| crystal | space group | system | theory | remark | result | measured |
|---|---|---|---|---|---|---|
| Ge3Se4 | C2/m | - | PET-OMAD-S (machine-learned potential) | - | cell volume per atom 22 Å³/atom | - |
| SnPb$_{4}$Se$_{4}$Te | Cm, No. 8 | (010) slab, 8.7 Å slab | DFT-r2SCAN | - | calculated band-gap energy 1.1 eV | bulk SnPb4Se4Te (alloy, Fm-3m): band gap = 0.14 eV (300 K, handbook value) |
| LiCl$_{2}$ (lithium chloride) | P$\bar{1}$, No. 2 | Mg atom occupying a Li lattice site, sublattice concentration 1/8 | GW (G0W0 from r2SCAN) | doubtful | calculated largest energy gap near the Fermi level 3.564 eV | - |
| TlHfS2F | P21/m | (010) surface, 12.7 Å film | TM | - | electron affinity 4.2 eV | - |